Computed values

compound; symmetry; system; theory; remark; highest-frequency Γ mode without LO–TO splitting [cm^-1]; observed
HfTi₄Mn; C2/m, no. 12; -1.2% biaxial strain in the (001) plane; MACE-MPA-0 (machine-learned potential); without LO-TO splitting; 227; -
PbLaS₂F; P4/nmm, no. 129; on the lattice of BaLaS2F; HSE06; without LO-TO splitting; 351; -
Gd₂MnCo₂; Immm, no. 71; -; PBEsol; without LO-TO splitting; 231; -
TiRh₂Zn; Pmmm, no. 47; -; HSE06; without LO-TO splitting; 306; -
Lu₂Zr₂O₇; C2/m, no. 12; -; PBEsol; without LO-TO splitting; 845; -
Ge5SSe3Te; R3m; +0.5% biaxial strain in the (0001) plane; PET-OMAD-S (machine-learned potential); without LO-TO splitting; 239; -
Ba3SrTa2Se9; P-3m1; -; PBEsol; without LO-TO splitting; 276; -
Ba₄PtPd; C2/m, no. 12; -; PBEsol; without LO-TO splitting; 107; -
Au4Se4Br3F; P1; -; PET-MAD-S 1.6 (machine-learned potential); without LO-TO splitting; 502; -
LiYSSe; R3m, no. 160; -; HSE06; without LO-TO splitting; 298; -
PrOF; P4/nmm; -; PBEsol; without LO-TO splitting; 444; -
KIrSe₂; P-3m1, no. 164; -; HSE06; without LO-TO splitting; 229; -
Ti₂TaSn; Fm-3m, no. 225; -; PBEsol; without LO-TO splitting; 254; -
β-ZrSi; Cmcm; -; r2SCAN; without LO-TO splitting; 399; -
ordered Hf₀.₅Zr₀.₅S₁.₅Te₀.₅; P3m1, no. 156; +1.5% biaxial strain in the (0001) plane, other dimensions held; r²SCAN+D3(BJ); without LO-TO splitting; 321; -
InGa6P5As2; R3m; -; PBEsol; without LO-TO splitting; 374; -
SiGeO4; P1; -; r2SCAN; without LO-TO splitting; 1117; -
PdNiGe; P4/nmm, no. 129; -; PET-OMAD-S (machine-learned potential); without LO-TO splitting; 291; -
LaHf₂Ni; P4/mmm, no. 123; -; BEEF-vdW; without LO-TO splitting; 144; -
Cu3Au-type TiPt₃; -; -2% uniaxial strain along [111]; PBEsol; without LO-TO splitting; 194; -
Sr₃Sc₂O₇; I4/mmm, no. 139; on the lattice of Ba3Sc2O7; PBEsol; without LO-TO splitting; 512; -
Mg2InPN4; Pmn21; -; PBEsol; without LO-TO splitting; 900; -
ordered Cs₀.₅Rb₀.₅PbF₃; Pm, no. 6; -; HSE06; without LO-TO splitting; 442; -
Mn₃Ga; Fm-3m, no. 225; -; HSE06; without LO-TO splitting; 210; -
ScZrNi2; Fm-3m; -; PBEsol; without LO-TO splitting; 241; -
B3 ZnO; -; -2.4% uniaxial strain along [110]; Tersoff (force field); without LO-TO splitting; 660; ZnO (P63mc): highest zone-centre phonon 552 cm⁻¹ (the silent B1 mode, at 10 K, by inelastic neutron scattering, on a single crystal)
1T-TaSe₂; -; -2% uniaxial strain along [1-100]; HSE06+D3(BJ); without LO-TO splitting; 292; -
BaBO3; P1; -; r2SCAN; without LO-TO splitting; 1422; -
AgHg₂BSe₄; I-4, no. 82; -; MACE-MPA-0 (machine-learned potential); without LO-TO splitting; 480; -
ZrW; Fd-3m, no. 227; -; HSE06; without LO-TO splitting; 205; -
ordered Ba₂Sb₀.₅P₀.₅; P4/mmm, no. 123; -; MACE-MPA-0 (machine-learned potential); without LO-TO splitting; 151; -
InGa2P2Sb; Imm2; -0.75% uniaxial strain along [010]; PBEsol; without LO-TO splitting; 331; -